Simulation summary

Q: What does PBEsol give for potassium peroxide (K₂O₂) [Cmce]?
A: The formation energy from the elements is -1.11 eV per atom.
As measured, it has a formation enthalpy of -493.7 kJ/mol (single crystal, 298 K).

Q: What does vdW-DF3-opt2 give for Tl₂Hg₃Te₄ [C2/c]?
A: The formation energy from the elements is -0.16 eV per atom.

Task: estimate the PBE+D3 result for lithium aluminate (LiAlO₂) [P4₁2₁2].
Answer: formation energy from the elements -2.78 eV per atom
Experimentally, LiAlO2 (P41212) has a formation enthalpy of -1188.7 kJ/mol (γ, 298.15 K, solution calorimetry).

Task: estimate the BLYP result for Tm2S3 [Ia-3].
Answer: formation energy from the elements -2.19 eV per atom

Q: What does optB88-vdW give for K2Zn(CN)4 [Fd-3m]?
A: The formation energy from the elements is -0.23 eV per atom.
In experiments on K2Zn(CN)4 (Fd-3m), the formation enthalpy is -100 kJ/mol (298 K).

Task: estimate the AM05 result for zinc selenide (ZnSe).
Answer: formation energy from the elements -0.67 eV per atom
In experiments on it, the formation enthalpy is -164.54 kJ/mol (298 K).

Q: What does optB86b-vdW give for defect chalcopyrite zinc indium telluride?
A: The formation energy from the elements is -0.33 eV per atom.

Task: estimate the PBEsol result for K2NiF4-type Ba₂ZrS₄.
Answer: formation energy from the elements -1.97 eV per atom

Q: What does HSE06+D3 give for zinc phosphorus trisulfide (Zn₂P₂S₆) [C2/m]?
A: The formation energy from the elements is -0.53 eV per atom.

Q: What does r2SCAN0 give for KInS₂ [C2/c]?
A: The formation energy from the elements is -1.23 eV per atom.

Q: What does r2SCAN+D4 give for cubic gallium nitride?
A: The formation energy from the elements is -0.71 eV per atom.
Experimentally, GaN (P63mc) has a formation enthalpy of -100 kJ/mol.

Task: estimate the OFR2 result for Pb₇Bi₄Se₁₃ [C2/m].
Answer: formation energy from the elements -0.52 eV per atom

Q: What does rev-vdW-DF2 give for BaSn₂S₅ [Pccn]?
A: The formation energy from the elements is -0.93 eV per atom.

Task: estimate the B3LYP result for B1 scandium nitride.
Answer: formation energy from the elements -2.11 eV per atom
Measurements on ScN (Fm-3m) find a formation enthalpy of -284.5 kJ/mol (single crystal, 298 K).

Q: What does vdW-DF-cx give for Ga2SnGeS6 [Fdd2]?
A: The formation energy from the elements is -0.53 eV per atom.

Task: estimate the RPBE result for CuSe₃Br [Pmna] (remark: it relaxed far from the starting structure).
Answer: formation energy from the elements -0.11 eV per atom